IrPdNi4Ge4Si2 (space group I4mm), +1.6% biaxial strain in the (100) plane
functional: MACE-MPA-0 (machine-learned potential)
energy difference ΔE with respect to the unstrained lattice: 3.685 meV per atom
average of the two in-plane principal stresses (tension taken as positive): 2.601 GPa

In3B3N4P2 (space group Amm2, no. 38)
functional: r2SCAN+D3(BJ)
formation energy: -0.01 eV per atom

PbS (space group Amm2, no. 38)
functional: r2SCAN
volume per atom: 30.7 Å3/atom
experimental value: PbS (Fm-3m): volume 26.06 Å³/atom (250 K, diffraction)

TiMoSe4 (space group Cmm2)
functional: rev-vdW-DF2
formation energy: -0.79 eV per atom

FeYKCl6 (space group P312, no. 149)
functional: SevenNet-l3i5 (machine-learned potential)
formation energy: -1.74 eV per atom

Al2W3Mo2Ta (space group C2, no. 5), biaxial ε_∥ = -1.5%, (001) plane
functional: r2SCAN
near-Fermi-level density of states (DOS, window half-width ≈ 0.2 eV): 0.285 states/eV per atom
energy difference ΔE with respect to the unstrained lattice: 12.71 meV per atom
average of the two in-plane principal stresses (tension taken as positive): -8.669 GPa

In2S2Te (space group Immm, no. 71)
functional: WC
formation energy: -0.38 eV per atom

Ga2Ir2Fe2TiZr (space group I222, no. 23)
functional: r2SCAN
volume per atom: 14.1 Å3/atom

TaRbCl6 (space group R-3m, no. 166)
functional: HSE06
remark: doubtful: two programs disagree under PBEsol
volume per atom: 31.5 Å3/atom

NbW5Ta6 (space group Immm, no. 71), biaxial ε_∥ = -0.5%, (001) plane
functional: r2SCAN
volume per atom: 16.9 Å3/atom

Pd2CuGa (space group P4/mmm), +0.8% biaxial strain in the (001) plane
functional: PET-OMat-S (machine-learned potential)
volume per atom: 14.2 Å3/atom

C5H3I2N (space group Fmm2, no. 42), at 3 gigapascals
functional: rVV10
hole effective mass (harmonic mean over directions): 0.755 m_e